DFT results

| Crystal | Space group | System | Method | Remark | Index of refraction (n) | Birefringence magnitude | measured |
|---|---|---|---|---|---|---|---|
| chalcopyrite ZnSiP$_2$ | - | - | HSE06+D3 | of the electrons alone, at long wavelengths | 2.97 | 0.00534 | refractive index = 3.06 (at 900 nm, in the basal plane, 300 K), size of the birefringence = 0.0065 (at 2066 nm, 77 K) |
| Cs$_2$W$_3$O$_{12}$Te | P6$_3$ | - | RPBE | it relaxed far from the starting structure; of the electrons alone, at long wavelengths | 1.98 | 0.227 | - |
| BaSm2Ti4O12 | Pm | - | DFT-LDA | of the electrons alone, at long wavelengths | 2.48 | 0.0698 | - |
| PbO | P4/nmm | - | revPBE+D3 | of the electrons alone, at long wavelengths | 2.60 | 0.169 | refractive index = 2.61 (litharge, average index, visible), size of the birefringence = 0.13 (litharge, at 671 nm, ordinary minus extraordinary index, Li light) |
| Ba$_4$NaSb$_3$O$_{12}$ | Im$\bar{3}$m | - | r2SCANh | of the electrons alone, at long wavelengths | 1.95 | 0.000 | - |
| Mg2Si | Fm-3m | on the r2SCAN+D4 structure | r²SCAN | of the electrons alone, at long wavelengths | 3.56 | 0.000 | refractive index = 3.65 |
| SrN$_6$ | Fddd | at the r2SCAN+D4 geometry | r²SCAN | of the electrons alone, at long wavelengths | 1.68 | 0.362 | - |
| scheelite-type MoBaO$_4$ | - | - | PBE+D3 | of the electrons alone, at long wavelengths | 1.89 | 0.00752 | - |
| chalcopyrite ZnGeP$_2$ | I$\bar{4}$2d | - | HSEsol | of the electrons alone, at long wavelengths | 3.12 | 0.0310 | refractive index = 3.14 (at 2300 nm), size of the birefringence = 0.039 (single crystal, positive uniaxial) |
| Sr2YNbO6 | P21/c | - | r2SCAN0 | of the electrons alone, at long wavelengths | 1.96 | 0.00841 | - |
| chalcopyrite CdGeP$_2$ | - | - | r2SCANh | of the electrons alone, at long wavelengths | 3.16 | 0.0132 | refractive index = 3.15 (chalcopyrite, at 10600 nm), size of the birefringence = 0.0135 (at 2100 nm, optically positive, prism) |
| orthorhombic FeYO$_3$ | - | - | revPBE+D3 | of the electrons alone, at long wavelengths | 3.33 | 0.199 | size of the birefringence = 0.034 (single crystal, n_a - n_b, light along c, wavelengths 1100-1800 nm; later compensator data somewhat smaller, polarization rotation spectrum) |
| rocksalt SrSe | Fm$\bar{3}$m | - | r2SCAN0 | of the electrons alone, at long wavelengths | 2.09 | 0.000 | refractive index = 2.252 (at 540 nm) |
| TlCl | Pm$\bar{3}$m | geometry: r2SCAN-rVV10 | r2SCAN+rVV10 with independent particles and r2SCAN+rVV10's gap, at long wavelengths | - | 2.34 | 0.000 | refractive index = 2.223 (at 650 nm, 298 K) |
| Ta$_4$Ba$_5$O$_{15}$ | P$\bar{3}$m1 | - | r2SCANh | of the electrons alone, at long wavelengths | 2.05 | 0.105 | - |
| beryllonite (sodium beryllium phosphate) | - | - | PBE+D3 | of the electrons alone, at long wavelengths | 1.60 | 0.0115 | refractive index = 1.558 (beryllonite, at 589 nm, single listed index), size of the birefringence = 0.009 (beryllonite, single crystal, at 589 nm) |
| rhombohedral NbLiO$_3$ | R3c | - | GGA-PBE | of the electrons alone, at long wavelengths | 2.29 | 0.0668 | refractive index = 2.272 (single crystal, at 700 nm), size of the birefringence = 0.09 (single crystal, at 589 nm) |
| CaSi2B2O8 | Pnma | - | GGA-PBEsol | of the electrons alone, at long wavelengths | 1.69 | 0.00471 | refractive index = 1.633 (danburite, at 589 nm), size of the birefringence = 0.006 (danburite, single crystal, at 589 nm, approximate, yellow natural gem) |
| Ti$_5$BaO$_{11}$ | P2$_1$/c | - | DFT-LDA | of the electrons alone, at long wavelengths | 2.45 | 0.0759 | - |
| wurtzite InN | P6$_3$mc | - | HSE | of the electrons alone, at long wavelengths | 2.68 | 0.0370 | refractive index = 2.56 (wurtzite, at 589 nm) |
| FePb$_4$Sb$_6$S$_{14}$ | P2$_1$/c | r²SCAN-relaxed geometry | PBEsol+U | on the structure from r²SCAN, of the electrons alone, at long wavelengths | 3.45 | 0.452 | - |
| β-GaLiO$_2$ | - | r²SCAN-relaxed geometry | GGA-PBEsol | on the structure from r²SCAN, of the electrons alone, at long wavelengths | 1.83 | 0.0365 | refractive index = 1.7702 (single crystal, at 410 nm, least principal value) |
| CoTiO3 | R-3 | on the r2SCAN+D3 structure | HSE | on the structure from r²SCAN+D3, of the electrons alone, at long wavelengths | 2.30 | 0.175 | - |
| CsCl-type TlBr | - | geometry: r2SCAN-rVV10 | r2SCAN+rVV10 with independent particles and G0W0's gap, at long wavelengths | - | 2.29 | 0.000 | refractive index = 2.271 (n_infinity, electronic long-wavelength limit) |
| Ti$_3$Nd$_2$BaO$_{10}$ | P2$_1$/m | - | GGA-PBEsol | it relaxed far from the starting structure; of the electrons alone, at long wavelengths | 2.32 | 0.108 | - |
| celestine (SrSO$_4$) | Pnma | r²SCAN-relaxed geometry | r2SCAN with independent particles and r2SCAN's gap, at 589 nm | - | 1.71 | 0.0224 | refractive index = 1.622 (celestine), size of the birefringence = 0.009 (celestine, at 589 nm, gamma minus alpha) |
| WEuO$_4$ | I4$_1$/a | - | PBEsol+U | of the electrons alone, at long wavelengths, on the crystal relaxed again in that | 1.98 | 0.00295 | - |
| eulytine (Bi$_4$Si$_3$O$_{12}$) | - | - | PBE0 | of the electrons alone, at long wavelengths | 1.92 | 0.000 | refractive index = 2.05 (eulytine, at 589 nm) |
| cubic SrF$_2$ | Fm$\bar{3}$m | r²SCAN-relaxed geometry | r2SCAN with independent particles and G0W0's gap, at 589 nm | - | 1.42 | 0.000 | refractive index = 1.435 (powder, at 589 nm, grain immersion in white light) |
| TiMgLa$_2$O$_6$ | P2$_1$/c | geometry: r2SCAN-rVV10 | r²SCAN | of the electrons alone, at long wavelengths | 2.20 | 0.0323 | - |
| monoclinic WMgO$_4$ | - | - | GGA-PBEsol | of the electrons alone, at long wavelengths | 2.10 | 0.226 | refractive index = 2.2027 (at 633 nm, greatest principal value, prism coupler) |
| distorted-rutile NbO$_2$ | I4$_1$/a | - | DFT-LDA | of the electrons alone, at long wavelengths | 3.94 | 0.289 | - |